Simulation summary

Task: estimate the PBE+D3(BJ) result for Na3AsS4 (P-421c).
Answer: computed band gap 1.17 eV

Task: estimate the HSE06 hybrid DFT result for BaAl2ZrO6 (R32).
Answer: computed band gap 4.55 eV

Task: estimate the GW (G₀W₀@PBE) result for layered LiNbO2 (-2% biaxial strain in the (11-20) plane).
Answer: computed band gap 2.25 eV

Task: estimate the GW (G₀W₀@PBE) result for ordered W0.5Mo0.5O2 (P-6m2).
Answer: computed band gap 1.02 eV

Experimentally, LaAlO3 (R-3c) has a band gap of 5.6 eV (single crystal, optical measurement).
Q: What does r2SCAN meta-GGA give for rhombohedral LaAlO3?
A: The computed band gap is 4.40 eV.

Task: estimate the GGA-PBEsol result for AgYSTe (R3m) (on the lattice of AgInSTe).
Answer: computed band gap 0.29 eV

Task: estimate the HSE06 hybrid DFT result for Rb4GaVF12 (P-3m1) (+3% uniaxial strain along [0001], other dimensions held).
Answer: computed band gap 2.91 eV

Q: What does HSE06@PBE give for ordered NaBr0.25Cl0.75 (Pm-3m)?
A: The computed band gap is 6.13 eV.

Task: estimate the HSEsol result for Au2InGaO4 (C2/m).
Answer: computed band gap 0.89 eV

In experiments on unstrained InAs (zinc blende, F-43m), the band gap is 0.36 eV.
Task: estimate the PBE+D3(BJ) result for zinc-blende InAs (F-43m) (-2% biaxial strain in the (001) plane).
Answer: computed band gap 0.00 eV

In experiments on In0.5Al0.5N (alloy, wurtzite, P63mc), the optical gap is 2.56 eV (film, sputtered on sapphire, degenerate n-type 10^20-10^21 cm-3, Burstein-Moss shifted).
Task: estimate the DFT-LDA result for ordered In0.5Al0.5N (P3m1) (-1% uniaxial strain along [0001]).
Answer: computed band gap 1.22 eV

Q: What does WC give for MgCu2-type CaAl2 (+1% biaxial strain in the (001) plane)?
A: The computed band gap is 0.00 eV.

Experiment gives Mg0.2Zn0.8O (wurtzite, P63mc) a band gap of 3.58 eV (film, 300 K, UV-Vis transmittance and reflectance).
Q: What does r2SCAN meta-GGA give for ordered Mg0.2Zn0.8O (R-3m) (+2.25% shear strain between [0001] and [11-20])?
A: The computed band gap is 1.79 eV.

Task: estimate the GGA-PBE result for Y3Sc2AlN6 (P3m1) (+2.4% uniaxial strain along [11-20], other dimensions held).
Answer: computed band gap 0.21 eV

Experimentally, LiF (Fm-3m) has a band gap of 13.7 eV (single crystal, direct).
Q: What does DFT-LDA give for LiF (Fm-3m)?
A: The computed band gap is 9.70 eV.

Q: What does HSE06@PBE give for SiGe2N4 (I-42d) (-1.5% biaxial strain in the (001) plane)?
A: The computed band gap is 4.33 eV.

Task: estimate the rVV10 result for CoPbH3 (Cmcm) (-1.2% biaxial strain in the (010) plane).
Answer: computed band gap 0.00 eV

Q: What does HSE06@PBE give for KBiHf2O6 (Amm2) (+1.5% biaxial strain in the (100) plane)?
A: The computed band gap is 5.18 eV.

In experiments on MgSiN2 (wurtzite-type superstructure, orthorhombic, Pna21), the band gap is 5.6 eV (powder, X-ray absorption and emission spectroscopy).
Q: What does PBE+D2 give for MgSiN2 (P-6m2)?
A: The computed band gap is 0.00 eV.

In experiments on unstrained CdTe (F-43m), the band gap is 1.45 eV (298 K).
Q: What does B3LYP give for zinc-blende CdTe (F-43m) (-2.4% biaxial strain in the (001) plane)?
A: The computed band gap is 1.52 eV.

In experiments on MoTe2 (1T', P21/m), the optical gap is 0.06 eV (monolayer, mechanically exfoliated, approximate, FTIR absorption).
Task: estimate the r2SCAN+D3(BJ) result for monoclinic MoTe2.
Answer: computed band gap 0.00 eV

Q: What does WC give for HfZr2TiO8 (I-4)?
A: The computed band gap is 3.33 eV.

Q: What does r2SCAN meta-GGA give for ScB3N4 (P-6m2)?
A: The computed band gap is 0.00 eV.

Experiment gives AlSb (F-43m) at ambient pressure a band gap of 1.6 eV (300 K).
Q: What does revTPSS give for zinc-blende AlSb (at 4.5 GPa)?
A: The computed band gap is 1.08 eV.

Q: What does HSE06+D3(BJ) give for LiBiCl6 (R-3) (+2% uniaxial strain along [0001], other dimensions held)?
A: The computed band gap is 1.83 eV.

Task: estimate the GGA-PBE result for HfZrTiN3 (I4mm) (+0.75% biaxial strain in the (100) plane).
Answer: computed band gap 0.00 eV

Task: estimate the DFT-LDA result for ordered Ba0.5Sr0.5Ga2Te4 (C2) (-0.75% uniaxial strain along [001]) (remark: doubtful: the gap is so narrow that the bands may be crossed or inverted).
Answer: computed band gap 0.06 eV

Task: estimate the HSE06@PBE result for Ga2B2N3P (P3m1).
Answer: computed band gap 1.80 eV

Task: estimate the HSE03 result for ordered Cd0.5Zn0.5O (P3m1).
Answer: computed band gap 0.94 eV

Experimentally, BiSbSe2Te (phase not stated) has a band gap of 0.3 eV (single crystal, approximate, bulk gap of topological insulator).
Q: What does DFT-LDA give for BiSbSe2Te (R3m)?
A: The computed band gap is 0.22 eV.

Task: estimate the HSE03 result for Sr2ZrSnO6 (P4/mbm).
Answer: computed band gap 4.02 eV

Q: What does PBE+D3 give for LiAgCO3 (P1) (P1 order with 50% unlike pairs)?
A: The computed band gap is 1.70 eV.